Computed values

AlZn3 (space group C2/m), (010) in-plane biaxial strain of -2% | DFT-r2SCAN (remark: doubtful: the k-mesh, or the interpolation on it, may be too coarse) | cell volume per atom 15 Å³/atom
Gd3AlC (space group Pm-3m), -1.2% biaxial strain in the (001) plane | HSEsol | net magnetization 4.2 μ_B/atom
AuBe2 (space group Fd-3m), at the lattice parameters of Be2Cu | DFT-PBEsol | intrinsic resistivity at 300 K 5 μΩ·cm
Cu4FeS4 (space group I-42m), uniaxial strain ∥ [001]: +1% | MACE-MPA-0 (machine-learned potential) (remark: without LO-TO splitting) | top zone-centre optical mode 333 cm^-1
CuTaTi (space group P4/nmm) | PET-OMat-S (machine-learned potential) | heat of formation -0.1 eV/atom
YZnGa5 (space group P4/mmm) | DFT-PBEsol | cell volume per atom 18 Å³/atom
γ′-Co3Ti, (110) in-plane biaxial strain of -1.2% | MS-B86bl (remark: doubtful) | cell volume per atom 11 Å³/atom; vs experiment: unstrained Co3Ti (Pm-3m): volume = 11.38 Å³/atom (diffraction)
K2AuBr2Cl2 (space group Cmmm) | DFT-PBEsol | density of states N(E) averaged over approximately EF ± 0.2 eV 0.424 states/eV per atom
Ca6HfS6Se2 (space group Fm-3m) | HISS+SOC (remark: without LO-TO splitting) | top zone-centre optical mode 316 cm^-1
PdS2Sn (space group R-3m) | DFT-HSE06 (remark: without LO-TO splitting) | top zone-centre optical mode 250 cm^-1
Rb4RuO4 (space group C2/m), +1.12% shear strain between [100] and [010] | DFT-r2SCAN | softest optical mode frequency at q = 0 (negative if unstable) 74.13 cm^-1
GaO6Y3 (space group Cmc2_1), at 12 gigapascals | DD-r2SCANH+SOC | computed minimum direct band gap 7.070 eV; vs experiment: GaO6Y3 (Cmc21) at ambient pressure: band gap = 5.49 eV (powder, UV-visible absorption)